{"formula": "TaNbC", "sg": "P3m1", "case": "substitutional hafnium on the niobium site, dopant: Hf, 25%", "xc": "r²SCAN", "electronic density of states near the Fermi level (within about 0.4 eV) [states/eV per atom]": 0.347}
{"formula": "GaAlAs2(11-20)", "sg": "P3m1", "case": "4.0 Å thick film", "xc": "HSE06@PBE", "E_vac − E_CBM [eV]": 3.4}
{"formula": "thortveitite-type In2Si2O7", "xc": "PBEsol", "mean atomic volume [Å³ per atom]": 12, "expt.": "volume = 11.89 Å³/atom (300 K, diffraction)"}
{"formula": "Sn2SiGe3(010)", "sg": "Cm", "case": "H-terminated 6.3 Å slab", "xc": "PBEsol", "E_vac − E_CBM [eV]": 3.4}
{"formula": "PdAg3", "sg": "Pnnm", "xc": "EAM (force field)", "mean atomic volume [Å³ per atom]": 16}
{"formula": "CdSnTe3", "sg": "R3m", "xc": "PBE", "electronic density of states near the Fermi level (within about 0.4 eV) [states/eV per atom]": 0.599}
{"formula": "ZnSiO3", "sg": "R32", "case": "Fe substituting for Si, 1 in 8", "xc": "PBEsol", "lattice parameter a [Å]": 4.933, "lattice parameter c [Å]": 12.86, "avg. dopant–NN distance (6 neighbors) [Å]": 1.947, "relative change in volume per atom [%]": 1.382}
{"formula": "RuIr", "sg": "R-3m", "case": "neutral Ir vacancy, 32-atom cell", "xc": "PBE", "average outward relaxation of the first-neighbor shell around the defect [Å]": -0.017, "largest host-atom relaxation distance [Å]": 0.019}
{"formula": "Ga4AlP5(100)", "sg": "Imm2", "case": "5.8 Å thick film", "xc": "r²SCAN", "mean NN distance [Å]": 2.335, "film thickness (nucleus to nucleus) [Å]": 4.257, "minimum interatomic distance [Å]": 2.316}
{"formula": "Zr3MoN4(11-20)", "sg": "P-6m2", "case": "4.7 Å thick film", "xc": "PBE", "electronic density of states near the Fermi level (within about 0.2 eV) [states/eV per atom]": 0.674}
{"formula": "HfZrC2", "sg": "R-3m", "case": "(10-10) surface, 3.8 Å film", "xc": "PBEsol", "mean NN distance [Å]": 2.161, "film thickness (nucleus to nucleus) [Å]": 2.322, "minimum interatomic distance [Å]": 2.131}
{"formula": "In2SeS", "sg": "Cm", "case": "atomically thin sheet, 1L", "xc": "PBE+D3(BJ)", "remark": "doubtful", "E_vac − E_CBM [eV]": 4.4}